{"compound": "half-Heusler MnCoTe", "method": "r²SCAN", "density [g/cm³]": 8.03, "cohesive energy [eV/atom]": 3.56, "states at Fermi level [per eV per atom]": 0.415}
{"compound": "HfO₂ (hafnia)", "space_group": "#194", "method": "r²SCAN", "volume [Å³ per atom]": 26.7, "measured": "HfO2 (P21/c): volume = 11.53 Å³/atom (diffraction)"}
{"compound": "Ni₂Cs₇F₁₁", "space_group": "#65", "method": "r2SCAN+U", "volume [Å³ per atom]": 21.6}
{"compound": "Al₂ScSbTe₆", "space_group": "#6", "method": "r2SCAN+D3", "volume [Å³ per atom]": 32.1}
{"compound": "inverse spinel nickel cobaltite", "space_group": "#74", "method": "r²SCAN", "net moment [μB per atom]": 0.00, "measured": "NiCo2O4 (spinel, Fd-3m): saturation moment per atom = 0.214 μB"}
{"compound": "PdBr₂ (palladium bromide)", "space_group": "#12", "method": "HSE06", "calculated band gap [eV]": 1.70}
{"compound": "MnFeF6", "space_group": "P2/c", "method": "r2SCAN+U", "volume [Å³ per atom]": 12.6}
{"compound": "Rh₄Co₂Mn₃Ge₃", "space_group": "#164", "method": "r²SCAN", "largest atomic moment [μB]": 3.67, "magnetisation [T]": 1.12, "size of the spin polarisation at Fermi level [%]": 77, "lead of parallel spins over the best other order [meV per magnetic atom]": 56}
{"compound": "UPdRa₂O₆", "space_group": "#87", "method": "HSE06", "calculated band gap [eV]": 2.78}
{"compound": "CaV2F6", "space_group": "Fddd", "method": "r²SCAN", "volume [Å³ per atom]": 13.5}
{"compound": "B2 RuGa", "space_group": "Pm-3m", "method": "PBE", "energy of formation [eV per atom]": -0.27, "measured": "formation enthalpy = -70.8 kJ/mol (powder, high-temperature direct synthesis calorimetry)"}
{"compound": "CaFeAs2", "space_group": "P21/m", "system": "double counting: fixed, kelvin: 600", "method": "PBEsol+DMFT at 600 K with a fixed double counting, paramagnetic", "paramagnet's gap by DMFT [eV]": 0.0, "mass enhancement by DMFT": 2.6, "electronic heat capacity coefficient γ by DMFT, per formula unit [mJ/(mol K²)]": 14.4, "lasting local moment by DMFT [μB]": 1.3, "instantaneous local moment by DMFT [μB]": 2.18}
{"compound": "BiCs₄SbCl₁₂", "space_group": "#160", "method": "a fit to the RPA's screening (on r2SCAN's bands)", "inverse range of the screening [Å⁻¹]": 1.18}
{"compound": "Al₂Co₁₅Y₂", "space_group": "#166", "method": "r²SCAN", "largest atomic moment [μB]": 1.83, "magnetisation [T]": 1.12, "size of the spin polarisation at Fermi level [%]": 46, "lead of parallel spins over the best other order [meV per magnetic atom]": 133}
{"compound": "ThAcO₂N", "space_group": "#156", "method": "r²SCAN", "calculated band gap [eV]": 2.82}
{"compound": "LaCs₃Sb₂", "space_group": "#72", "method": "r2SCAN+rVV10", "energy of formation [eV per atom]": -0.81}
{"compound": "MoCu₂Se₄", "space_group": "#112", "method": "r2SCAN+rVV10", "density [g/cm³]": 5.40, "cohesive energy [eV/atom]": 3.97}
{"compound": "ZrB", "space_group": "P-6m2", "system": "no spin", "method": "PBE", "shear modulus [GPa]": 88, "Young's modulus [GPa]": 222}
{"compound": "Hf2Ir2Sn", "space_group": "P-3m1", "method": "PBE", "energy of formation [eV per atom]": -0.73}
{"compound": "Mn₂NaAsSe", "space_group": "#107", "method": "r²SCAN", "largest altermagnetic splitting [eV]": 0.71, "mean altermagnetic splitting [eV]": 0.320, "lead of the best altermagnetic order over the best other [meV per magnetic atom]": 4.2}
{"compound": "ZrMn₅Si₈O₂₄", "space_group": "#125", "method": "r2SCAN+U", "remark": "the magnetic order is undecided", "net moment [μB per atom]": 0.61}
{"compound": "RbTl5S3", "space_group": "Cm", "method": "r2SCAN+rVV10", "calculated band gap [eV]": 1.04}
{"compound": "BaICl (barium chloroiodide)", "space_group": "#62", "method": "r2SCAN+rVV10", "density [g/cm³]": 4.84, "energy above competing phases [meV/atom]": -54, "cohesive energy [eV/atom]": 4.28, "measured": "BaICl (Pnma): density = 4.6 g/cm³ (Eu-doped)"}
{"compound": "BeP₂O₆ (beryllium metaphosphate)", "space_group": "#96", "method": "GW (G0W0 from r2SCAN)", "calculated band gap [eV]": 9.87}